| compound | space group | case | functional | cell volume per atom [Å³ per atom] | lab value |
|---|---|---|---|---|---|
| HfPSe | Immm | - | r²SCAN | 19 | - |
| Cs1 O4 Rb2 Tc1 | I-4 | - | r²SCAN | 22 | - |
| Cu2Al3 | P-3m1 | +2% uniaxial strain along [11-20] | r²SCAN | 15 | - |
| Mg3 Y1 | Pm-3m | - | PET-OMat-S (machine-learned potential) | 25 | - |
| Au2 Ca3 | P-3m1 | - | r2SCAN+SOC | 28 | - |
| Cd3 Lu1 Y2 | P-3m1 | - | r²SCAN | 26 | - |
| C2 Mo3 | R-3c | - | BLYP | 12 | - |
| BaMg | Fd-3m | - | LDA | 33 | - |
| Ge1 Mg1 O3 S1 Zn2 | Pmm2 | - | r²SCAN | 16 | - |
| Cd1 Hg1 S2 | Pmc2_1 | - | AM05 | 25 | - |
| 8H-SiC | P63mc | -3% uniaxial strain along [1-100] | LDA | 10 | unstrained SiC (8-layer polytype, P63mc): volume = 10.34 Å³/atom (diffraction) |
| Mg1 O2 Zn1 | Pmmn | +1.5% (100) biaxial strain | r²SCAN | 10 | - |